First-principles data

formula  space group  system  theory  volume [Å³/atom]  observed
RbCs2OCl  P4/mbm  -  LDA  31.0  -
magnesium peroxide (MgO2)  Pa-3  biaxially strained by -2% in the (001) plane  PBEsol  9.2  -
MgHg7SSe7  P3m1  -  PBEsol  28.1  -
ZrTiC2  P4/mmm  -  LDA  11.1  -
Pt2CuIn  Pmmm  -  SCAN+rVV10  15.0  -
TiTaNbIr  F-43m  -  mBEEF  15.7  -
chromium diselenide (CrSe2)  Pa-3  -  r2SCAN  19.1  -
RbKS5  Cm  external pressure of 3 GPa  MACE-MPA-0 (machine-learned potential)  26.8  -
mercury gallium selenide (HgGa2Se4)  P-42m  -  PET-OMat-S (machine-learned potential)  27.2  -
Pt6SnPb5  R32  biaxially strained by -0.75% in the (0001) plane  OFR2  21.4  -
MgHgO2  R-3m  +1.2% uniaxial strain along [0001]  PBEsol  13.4  -
GeN  Pnnm  -  r2SCAN  14.6  -
CdHg3Te4  R3m  at 1.5 GPa  PBEsol  33.3  -
B-tantala  -  -  r2SCAN+SOC  12.0  Ta2O5 (Pmmm): volume = 12.73 Å³/atom (diffraction)
Cs5F4Cl  C2/m  -  r2SCAN  30.0  -
ZnScSe2  R-3m  -  r2SCAN  20.5  -